{"compound": "V2Fe", "space_group": "P-3m1", "system": "on the lattice of V2Ru", "method": "v2-sregTM", "calculated band gap [eV]": 0.00}
{"compound": "titanium iridium germanide TiIrGe", "space_group": "No. 216", "method": "HSEsol", "calculated band gap [eV]": 0.00, "experiment": "TiIrGe (Pnma): band gap 0 eV (a metal, no gap)"}
{"compound": "ruthenium nickel palladium phosphide Ru2NiPdP2", "space_group": "No. 115", "method": "HSE06", "calculated band gap [eV]": 0.00}
{"compound": "ordered AlP0.6As0.4", "space_group": "No. 44", "method": "GW (G0W0 from r2SCAN)", "calculated band gap [eV]": 2.12}
{"compound": "tungsten aluminum oxide WAlO4", "space_group": "No. 12", "system": "+0.5% equibiaxial strain in (010)", "method": "GGA-PBEsol", "calculated band gap [eV]": 1.06}
{"compound": "bismuth sulfide chloride", "space_group": "No. 156", "method": "HSE06+D3(BJ)", "calculated band gap [eV]": 2.28, "experiment": "BiSCl (SbSI type, Pnma): band gap 1.89 eV"}
{"compound": "intermetallic Cu2In", "space_group": "No. 63", "system": "at 2 GPa", "method": "r²SCAN", "calculated band gap [eV]": 0.00}
{"compound": "yttrium sesquiselenide", "space_group": "No. 15", "method": "vdW-DF3-opt1", "calculated band gap [eV]": 1.16}